Crystal & Symmetry & Case & Theory & Remark & Volume [Å³ per atom] & lab value \\
\hline
Ta-Cr-Fe compound Ta$_2$CrFe & P4/mmm & - & HSE06 hybrid DFT & doubtful & 15 & - \\
KAgF$_6$ (potassium silver fluoride) & R$\bar{3}$m & - & SCAN+rVV10 & - & 14 & - \\
BeZnS$_2$ (beryllium zinc sulfide) & Pmn2$_1$ & - & PET-OMAD-S (machine-learned potential) & - & 17 & - \\
Sc-Ir-Pb compound ScIr$_2$Pb & Fm$\bar{3}$m & - & HSE06 hybrid DFT & - & 17 & - \\
WNi2 & Immm & -1% biaxial strain in the (001) plane & SevenNet-0 (machine-learned potential) & - & 12 & - \\
Bi$_2$ScAlO$_6$ (bismuth scandium aluminum oxide) & R3 & +1.5% biaxial strain in the (0001) plane & DFT-LDA & - & 12 & - \\
SnTiS$_3$Se & C2/m & - & HSE06 hybrid DFT & - & 23 & - \\
tungsten diarsenide & C2/m & - & HSE06 hybrid DFT & - & 17 & - \\
rock-salt InSb & Fm-3m & - & SCAN+rVV10 & - & 27 & InSb (F-43m): volume = 33.85 Å³/atom (diffraction) \\
MgHgS$_2$ (magnesium mercury sulfide) & P$\bar{4}$m2 & at 4 GPa & PET-OMat-S (machine-learned potential) & - & 23 & - \\
Al$_3$InSb$_2$As$_2$ & Cm & -1.6% biaxial strain in the (010) plane & HSE06 hybrid DFT & - & 27 & - \\
Ga$_2$InN$_2$As & Imm2 & - & HSE06 hybrid DFT & - & 16 & - \\
β-diniobium carbide & - & - & LAK & - & 14 & - \\
ZnSiPSb & I2$_1$2$_1$2$_1$ & - & DFT (PBEsol) & - & 23 & - \\
PtB & P63/mmc & - & DFT (PBEsol) & - & 11 & volume = 9.91 Å³/atom (diffraction) \\
Ca-Pd compound CaPd$_7$ & Fm$\bar{3}$m & - & HSE06 hybrid DFT & - & 16 & - \\
Hg$_3$Mg$_4$S$_6$Se & R3m & at 1 GPa & PET-OMat-S (machine-learned potential) & - & 25 & - \\
Al$_3$AsSb$_2$ & P3m1 & - & r2SCAN meta-GGA & - & 27 & - \\
CaPdBi & F-43m & - & MS-B86bl & - & 26 & - \\
AlB2-type manganese diboride & - & - & optB88-vdW & - & 8 & volume = 7.93 Å³/atom (diffraction) \\
rubidium hexafluorotungstate(V) & R$\bar{3}$ & - & DFT (PBEsol) & - & 17 & - \\
AgInRuH$_6$ (silver indium ruthenium hydride) & P312 & - & DFT (PBEsol) & - & 10 & - \\
HfZrMoAu & F-43m & - & r2SCAN meta-GGA & - & 19 & - \\
HgCu$_2$SiSe$_2$Te$_2$ & Fmm2 & - & DFT (PBEsol) & - & 25 & - \\
Ga4BiAs3 & P-43m & - & SOGGA & - & 24 & - \\
Mg-Y-In compound Mg$_2$Y$_3$In & P$\bar{3}$m1 & - & MS-PBEl & - & 27 & - \\
Tl$_2$CdZnF$_6$ (thallium cadmium zinc fluoride) & P4/mmm & +1.2% biaxial strain in the (001) plane & DFT (PBEsol) & - & 16 & - \\
triclinic In2AlGaB2P6 & P1 & - & HSE06 hybrid DFT & - & 19 & - \\
Ba$_3$O$_2$Se & P$\bar{3}$m1 & - & MACE-MPA-0 (machine-learned potential) & - & 26 & - \\
titanium monoselenide & P4/mmm & - & DFT-LDA & - & 16 & TiSe (P63/mmc): volume = 17.06 Å³/atom (diffraction) \\
Ag2Au2SnPbO4 & C2 & -1% biaxial strain in the (001) plane & DFT (PBEsol) & - & 17 & - \\
Ti-Ir-Au compound Ti$_4$IrAu & P4/mmm & - & DFT (PBEsol) & - & 16 & - \\